Task: estimate the PET-OMAD-S (machine-learned potential) result for rock-salt ZrN (space group Fm-3m) (at 10 GPa) (remark: without LO-TO splitting).
Answer: highest-frequency Γ mode without LO–TO splitting 537 cm^-1

Task: estimate the PBEsol result for vacancy-ordered double perovskite Cs₂TeI₆ (P = 2 GPa).
Answer: min. optical phonon freq. at Γ (imag. as negative) 15.68 cm^-1

Measurements on YCd (Pm-3m) find a volume of 25.72 Å³/atom (diffraction).
Task: estimate the PET-OMAD-S (machine-learned potential) result for YCd (space group Pm-3m).
Answer: atomic volume 25 A^3/atom

Task: estimate the PW91 result for CaNi₂Ge₂ (space group I4/mmm, #139) (remark: doubtful: it includes the strain energy of another functional's geometry).
Answer: heat of formation -0.5 eV atom⁻¹

Q: What does LDA give for CoSn (space group Pm-3m)?
A: The magnetization M is 0.2 μB/atom.

Experimentally, unstrained V (Im-3m) has a plasma energy of 5.29 eV (from infrared Drude fit, optical), a plasma energy of 5.16 eV (Drude fit by eye to infrared optical constants) and a plasma energy of 4.9 eV (295 K, Drude fit).
Task: estimate the PBE result for body-centered cubic V (+0.5% biaxial strain parallel to (001)).
Answer: electronic density of states near the Fermi level (within about 0.2 eV) 1.806 states/eV per atom, Fermi-surface average of vF 3.873 10⁵ m/s, free-carrier plasma energy averaged over all directions 8.026 eV, intraband plasma frequency ωp (E ∥ ab) 8.003 eV, intraband plasma frequency ωp (E ∥ c) 8.072 eV and orientation-averaged ρλ product 3.518 10⁻¹⁶ Ω m²

Task: estimate the PBEsol result for TiCuAl₂ (space group P3m1, #156).
Answer: mass per unit volume 4.617 g/cm³, average nearest-neighbor distance 2.658 Å, unit-cell edge length a 2.801 Å, cell length c 8.754 Å and ⟨dNN⟩ (Cu site, 12-fold coordination) 2.719 Å

In experiments on ZrB2 (P6/mmm), the Poisson's ratio is 0.11 (polycrystal) and the Debye temperature is 910 K.
Q: What does r2SCAN give for AlB2-type ZrB₂?
A: The basal-plane ρλ is 23.07 10⁻¹⁶ Ω m², the out-of-plane (c-axis) ρλ product is 25.41 10⁻¹⁶ Ω m², the Poisson's ratio νH in the Hill approximation is 0.129, the polycrystalline P-wave velocity is 9.623 km/s, the transverse elastic wave velocity in the polycrystal is 6.280 km/s and the elastic Debye temperature θD is 942.5 K.

Task: estimate the LDA result for TaNbC₂ (space group P4/mmm, #123).
Answer: min. optical phonon freq. at Γ (imag. as negative) 184.7 cm^-1

Q: What does PBEsol give for BeZnSeTe (space group P3m1, #156) (-1.5% biaxial strain parallel to (0001))?
A: The lattice strain Δd/d0 of the (0001) planes is 0.695 %.

Task: estimate the PET-OMat-S (machine-learned potential) result for Al₄PN₃ (space group R3m, #160) (remark: without LO-TO splitting).
Answer: highest-frequency Γ mode without LO–TO splitting 729 cm^-1

Task: estimate the PET-OMAD-S (machine-learned potential) result for Al₄P₃As (space group P-4m2, #115) (remark: without LO-TO splitting).
Answer: highest-frequency Γ mode without LO–TO splitting 453 cm^-1

In experiments on VB2 (P6/mmm) at ambient pressure, the volume is 7.93 Å³/atom (295 K, diffraction).
Task: estimate the LDA result for AlB2-type VB₂ (space group P6/mmm, #191) (P = 10 GPa).
Answer: atomic volume 7 A^3/atom

In the lab, unstrained AlAs (F-43m) shows a band gap of 2.16 eV (approximate).
Q: What does HSE06@PBE give for zinc-blende AlAs (space group F-43m) (-3% uniaxial strain along [110])?
A: The calculated bandgap is 1.8 eV.

Measurements on PdCu (Pm-3m) find a = 2.956 Å (CsCl type).
Task: estimate the PBEsol result for B2 PdCu (space group Pm-3m, #221).
Answer: mass per unit volume 10.86 g/cm³, average nearest-neighbor distance 2.565 Å, unit-cell edge length a 2.962 Å and ⟨dNN⟩ (Pd site, 8-fold coordination) 2.565 Å

Task: estimate the PBEsol result for InAlN2 (space group R3m) (-0.8% biaxial strain in the (0001) plane).
Answer: min. optical phonon freq. at Γ (imag. as negative) 137.0 cm^-1, average lattice thermal conductivity at 300 K 86.41 W/m-K, κph(300 K) perpendicular to the c axis 96.74 W/m-K, phonon thermal conductivity along the c-axis at 300 K 65.75 W/m-K and orientation-averaged phonon thermal conductivity at 300 K for isotopically pure material 87.29 W/m-K

Task: estimate the LDA result for NbAl₃ (space group I4/mmm, #139) (fixed CuAl₃ cell) (remark: doubtful).
Answer: electronic density of states near the Fermi level (within about 0.2 eV) 0.132 states/eV per atom

Task: estimate the PBEsol result for Pd₂AuInSn (space group P3m1, #156).
Answer: basal-plane ρλ 9.970 10⁻¹⁶ Ω m², out-of-plane (c-axis) ρλ product 15.76 10⁻¹⁶ Ω m², Poisson's ratio νH in the Hill approximation 0.378, polycrystalline P-wave velocity 3.915 km/s, transverse elastic wave velocity in the polycrystal 1.734 km/s and elastic Debye temperature θD 218.6 K

Task: estimate the r2SCAN result for TiMoAlC (space group P6₃mc, #186).
Answer: phonon contribution to the basal-plane electrical resistivity at 300 K 20.41 μΩ·cm, phonon-limited resistivity along the c axis at 300 K 75.49 μΩ·cm, λep 0.343 and electron mean free path λ (300 K) 6.350 nm

Q: What does PBEsol give for antifluorite Li2Se (space group Fm-3m) (+2% uniaxial strain along [111], other dimensions held)?
A: The strain energy is 1.555 meV/atom and the stress along the uniaxial loading direction (positive for tension) is 1.369 GPa.

Experimentally, CaCN2 (R-3m) has a highest zone-centre phonon of 2031 cm⁻¹ (powder, IR absorption).
Task: estimate the PET-MAD-S 1.6 (machine-learned potential) result for CaCN₂ (space group R-3m, #166) (remark: without LO-TO splitting).
Answer: highest-frequency Γ mode without LO–TO splitting 1994 cm^-1

As measured, unstrained Zn (P63/mmc) has a volume of 15.21 Å³/atom (diffraction).
Task: estimate the PBEsol+D3(BJ) result for hexagonal close-packed Zn (-1.2% biaxial strain parallel to (0001)).
Answer: atomic volume 13 A^3/atom

Q: What does PBE+D2 give for L12 ScAl₃ (P = 5 GPa) (remark: without LO-TO splitting)?
A: The highest-frequency Γ mode without LO–TO splitting is 349 cm^-1.

Q: What does rev-vdW-DF2 give for CdCl2-type CdBr2 (space group R-3m) (+1.2% biaxial strain in the (0001) plane) (remark: without LO-TO splitting)?
A: The highest-frequency Γ mode without LO–TO splitting is 154 cm^-1.